Computed values

Task: estimate the r2SCAN result for LiInO2 (space group I41/amd).
Answer: cell volume per atom 10.9 Å³/atom

Task: estimate the r2SCAN result for La2Be2SnO7 (space group P-421m).
Answer: cell volume per atom 12.9 Å³/atom

Q: What does r²SCAN+rVV10 give for La2Rh2Br (space group P63/mmc)?
A: The cell volume per atom is 26.6 Å³/atom.

Task: estimate the r2SCAN result for cubic perovskite AgMgF3.
Answer: cell volume per atom 12.0 Å³/atom

Q: What does PBE give for Ca5Sb3 (space group P63/mcm)?
A: The cell volume per atom is 31.1 Å³/atom.
Experiment gives it a volume of 31.02 Å³/atom (diffraction).

Q: What does r2SCAN give for beryllium (space group P63/mmc)?
A: The cell volume per atom is 7.9 Å³/atom.
In the lab, it shows a volume of 8.11 Å³/atom (diffraction).

Task: estimate the r²SCAN+rVV10 result for AcSBr (space group R-3m) (ISPIN = 1).
Answer: cell volume per atom 33.7 Å³/atom

Q: What does r2SCAN give for gallium telluride (space group P63/mmc)?
A: The cell volume per atom is 31.9 Å³/atom.
Experimentally, GaTe (C2/m) has a volume of 29.94 Å³/atom (diffraction).

Task: estimate the r2SCAN result for MgAs2O6 (space group P-31m).
Answer: cell volume per atom 10.0 Å³/atom

Task: estimate the r²SCAN+rVV10 result for Tm2TeS2 (space group Immm).
Answer: cell volume per atom 28.4 Å³/atom

Q: What does r²SCAN+rVV10 give for Ag9GaTe2S4 (space group P213)?
A: The cell volume per atom is 20.9 Å³/atom.

Q: What does r²SCAN+rVV10 give for RaUO4 (space group P-1)?
A: The cell volume per atom is 19.7 Å³/atom.

Q: What does r2SCAN give for SrPd2As2 (space group I4/mmm)?
A: The cell volume per atom is 19.9 Å³/atom.

Q: What does r2SCAN give for IrZnGa (space group Pnma)?
A: The cell volume per atom is 14.1 Å³/atom.

Task: estimate the r2SCAN result for lithium aluminum nitride (space group Ia-3).
Answer: cell volume per atom 8.7 Å³/atom
In the lab, Li3AlN2 (Ia-3) shows a volume of 8.87 Å³/atom (diffraction).

Q: What does r²SCAN+rVV10 give for LaIrSb (space group Pnma)?
A: The cell volume per atom is 23.1 Å³/atom.